At the r2SCAN meta-GGA level, tungsten at the titanium position (WTi) in hexagonal Ti3Zr3Ge2P [P-62m] (on 1 of 9 sublattice sites) shows a density of states N(E) averaged over approximately EF ± 0.4 eV of 0.522 states/eV per atom.
According to r²SCAN+D3(BJ), neutral antisite sulfur on the selenium sublattice (SSe) (site 2 of 4) in trigonal PtSSe [P3m1] (36-atom host supercell) has an average outward breathing displacement of the defect's nearest neighbours of -0.047 Å and a maximum atomic displacement in the host lattice of 0.059 Å.
At the r2SCAN meta-GGA level, orthorhombic Bi2Ca2Sr2S [Fmmm] shows a mean atomic volume of 34 Å^3/atom.
According to r²SCAN+D3(BJ)-ATM, Al3Ga3P5As [P1] has a theoretical Eg of 1.8 eV.
According to vdW-DF-C09, a 2D sheet of hexagonal CaC12 [P6/mmm] (thickness of 2 layers) has a WF of 3.8 eV.
According to r2SCAN meta-GGA, a neutral cobalt monovacancy (VCo) in rhombohedral AlCoMo3Nb3 [R3] (32-atom host supercell) has a density of states N(E) averaged over approximately EF ± 0.4 eV of 0.862 states/eV per atom, a spin polarization ratio near the Fermi energy of 7.48 %, a net magnetic moment of the simulation cell (spin only) of 6.778 μ_B and a maximum local spin moment of 1.707 μ_B.
At the GW (G0W0 from HSE06) level, Bi4SiGeO10 [Cm] shows an absorption edge at α = 10 μm⁻¹ of 5.631 eV, a reflectivity at 589 nm of 12.75 %, a refractive index at a wavelength of 589 nm of 2.111, a k at 589 nm of 0.000, a refractive index at a wavelength of 193 nm of 3.037 and a k at 193 nm of 1.085.
At the HSE06+D3(BJ) level, a sheet of SbSeCl [P21/m] (1 layer) shows a valence band maximum below the vacuum level of 6.6 eV.
According to rVV10, a neutral sulfur monovacancy (VS) (site 5 of 6) in trigonal Sn4S6SeTe [P3m1] (36-atom host supercell) has a density of states N(E) averaged over approximately EF ± 0.4 eV of 0.207 states/eV per atom.
According to GGA-PBEsol, the orthorhombic barium zinc oxide(010) surface [Pna2_1] (t_film = 7.3 Å) has a surface energy per unit area of 0.5 J/m^2.
At the HSE06 hybrid DFT level, the rhombohedral Zn5SSe3Te(11-20) surface [R3m] (t_film = 4.0 Å) shows a theoretical Eg of 3.5 eV.
According to r2SCAN meta-GGA, neutral antisite bromine on the tellurium sublattice (BrTe) in tetragonal BiSr4Te2Br [I4/mmm] (32-atom host supercell) has a theoretical widest gap in the density of states around EF of 1.349 eV and a theoretical energy gap between occupied and unoccupied states of 0.000 eV.
At the G0W0+BSE level, spinel MgGa2O4 [Fd-3m] shows an index of refraction at 589 nm (excitons included) of 1.904. Experiment gives it a refractive index of 2 (spinel, single crystal, at 300 nm, ellipsometry).
According to HSE06 hybrid DFT, the monoclinic Ga2Au8Mg(110) surface [C2/m] (t_film = 7.7 Å) has a density of states N(E) averaged over approximately EF ± 0.2 eV of 0.209 states/eV per atom.
According to GGA-PBEsol, L21 Co2MnGe has a density of states N(E) averaged over approximately EF ± 0.4 eV of 0.404 states/eV per atom, a spin polarization ratio near the Fermi energy of 60.35 % and a maximum local spin moment of 2.996 μ_B. As measured, it has an ordered moment of 3.6 μB (L21, for Mn).
According to r²SCAN+rVV10, the monoclinic V3CaO8(110) surface [C2/m] (t_film = 14.0 Å) has a magnetization M of 0.1 μB per atom.
According to HSE06 hybrid DFT, a neutral Ti vacancy (site 2 of 2) in Ti6GaSi [P-6m2] (24-atom cell, from the pure elements) (remark: doubtful: it includes the strain energy of another functional's geometry) has an energy of formation of 2.0 eV.
According to HSE06 hybrid DFT, rock-salt calcium monotelluride [Fm-3m] has a mean atomic volume of 32 Å^3/atom. As measured, CaTe (Fm-3m) has a volume of 31.93 Å³/atom (diffraction).
At the GGA-PBEsol level, LaYSc2O6 [Pmn21] shows a lowest zone-center optical phonon frequency (negative if imaginary) of 94.99 cm^-1.
At the r2SCAN meta-GGA level, cadmium at the aluminum position (Cd_Al) in cubic SnAlV6 [Pm-3] (on 1 of 4 sublattice sites) shows a lattice parameter a of 4.881 Å, an average distance from the dopant site to its 12 nearest neighbors of 2.822 Å and a volume change per atom of 1.265 %.
At the HSE06 hybrid DFT level, trigonal MoNb2SnS8 [P3m1] shows a density of states N(E) averaged over approximately EF ± 0.4 eV of 0.148 states/eV per atom, a spin polarization ratio near the Fermi energy of -64.39 % and a maximum local spin moment of 0.596 μ_B.
According to r²SCAN+SOC, orthorhombic Ti2HfN [Cmmm] has a ΔEf of -1.1 eV/atom.
According to HSE06 hybrid DFT, A-type samarium sesquioxide has a maximum local spin moment of 4.912 μ_B.
According to GGA-PBEsol, RaCrS2 [P4/nmm] has an elastic constant C13 of 17.56 GPa, an elastic constant C33 of 108.6 GPa, an elastic constant C44 of 17.13 GPa, a maximum local spin moment of 3.279 μ_B, a ν (Hill average) of 0.275 and a polycrystalline P-wave velocity of 4.032 km/s.
According to PET-OMat-S (machine-learned potential), orthorhombic vanadium monoboride [Pnma] has a ΔEf of -0.8 eV/atom. In experiments on VB (Cmcm), the formation enthalpy is -138.49 kJ/mol (298 K).
According to DFT-LDA, triclinic CoZnMg2F8 [P-1] (remark: doubtful: the gap is so narrow that the bands may be crossed or inverted) has a theoretical Eg of 0.0 eV.
According to MACE-MPA-0 (machine-learned potential), the (100) surface of Cu2NiO3 [Pmmn] (3.9 Å film) (remark: not the ground state) has a surface energy per unit area of 0.9 J/m^2.
At the MACE-MPA-0 (machine-learned potential) level, the cubic Zr2Hf6N(111) surface [Fm-3m] (t_film = 5.1 Å) shows a surface energy per unit area of 1.4 J/m^2.
At the r²SCAN-L level, cubic CoIrTiSi [F-43m] (remark: not the ground state) shows a theoretical energy gap between occupied and unoccupied states of 0.076 eV.
At the PET-OMAD-S (machine-learned potential) level, monoclinic GaAl3Ag4S8 [C2] shows a transverse acoustic velocity vT in polycrystalline form of 2.142 km/s and a ΘD (elastic) of 261.9 K.
According to optPBE-vdW, antimony at the hafnium position (SbHf) in hexagonal dihafnium sulfide [P6_3/mmc] (on 1 of 16 sublattice sites) has a density of states N(E) averaged over approximately EF ± 0.4 eV of 0.494 states/eV per atom.
At the HSE06 hybrid DFT level, the (010) surface of Zr2Pt2Ga [C2/c] (5.6 Å film) shows a density of states N(E) averaged over approximately EF ± 0.2 eV of 0.545 states/eV per atom.